First-principles data

PET-OMat-S (machine-learned potential) predicts that Sn2CdCa4 (R-3m) has a volume of 31.8 Å³ per atom.
r2SCAN+rVV10 gives C2H9N4O4Sb (Cc) a volume of 9.3 Å³ per atom.
LDA gives URhGa5 (P4/mmm) a volume of 16.9 Å³ per atom.
PET-OMat-S (machine-learned potential) gives V15Ti (Pm-3m) a volume of 13.6 Å³ per atom.
GFN1-xTB (tight binding) gives CuAg6 (C2/m) a volume of 18.3 Å³ per atom.
In experiments on Te (P3121) at ambient pressure, the volume is 33.94 Å³/atom (diffraction). HSE06 gives Te (R-3) (2 GPa) a volume of 32.5 Å³ per atom.
MACE-MPA-0 (machine-learned potential) gives Fe2MgSr3O9 (P-3m1) (under biaxial strain of -3% in the (0001) plane) a volume of 11.6 Å³ per atom.
Measurements on unstrained CS14 (R-3m) find a volume of 25.30 Å³/atom (diffraction). rVV10 predicts that CS14 (R-3m) (under biaxial strain of +3% in the (0001) plane) has a volume of 26.4 Å³ per atom.
HSE06 predicts that CuLi3Br6 (R3) has a volume of 23.3 Å³ per atom.
HSE06 predicts that Hg2Zn5Se7 (R3m) has a volume of 24.8 Å³ per atom.
r2SCAN predicts that Al3BP3Sb (Amm2) has a volume of 20.0 Å³ per atom.
Measurements on unstrained HfO2 (P21/c) find a volume of 11.53 Å³/atom (diffraction). r2SCAN gives HfO2 (Pca21) (uniaxial strain ∥ [001]: -1.5%) a volume of 11.0 Å³ per atom.
In the lab, unstrained HgS (F-43m) shows a volume of 25.05 Å³/atom (diffraction). r2SCAN gives beta-HgS (uniaxial strain ∥ [110]: +3.6%) a volume of 26.4 Å³ per atom.
PET-MAD-S 1.6 (machine-learned potential) gives Cr3V3Sb2 (R32) a volume of 14.0 Å³ per atom.
EAM (force field) predicts that Pt4Ni3Co (I4/mmm) has a volume of 12.7 Å³ per atom.
MACE-MPA-0 (machine-learned potential) predicts that In2Cu9Ge (P4/mmm) has a volume of 13.9 Å³ per atom.
MACE-MPA-0 (machine-learned potential) gives Nb4Ta3C2N5 (R3m) (8 GPa) a volume of 10.9 Å³ per atom.
PET-OMat-S (machine-learned potential) predicts that Heusler Co2MnGe has a volume of 11.8 Å³ per atom.
LDA predicts that Zn2SSe (Cm) (Cm ordered phase, 44% dissimilar pairs) has a volume of 20.2 Å³ per atom.
PBEsol predicts that Sn2Pb3Se5 (I4/mmm) has a volume of 27.5 Å³ per atom.
rev-vdW-DF2 predicts that VHf3S2Se6 (P3m1) has a volume of 22.9 Å³ per atom.
PBEsol+D3(BJ) predicts that SnP (P-3m1) has a volume of 23.0 Å³ per atom.
LDA gives Si2GeSn (Pmm2) (under biaxial strain of +1.5% in the (001) plane) a volume of 24.0 Å³ per atom.
PBEsol predicts that Al8Ti (I4/mmm) has a volume of 16.1 Å³ per atom.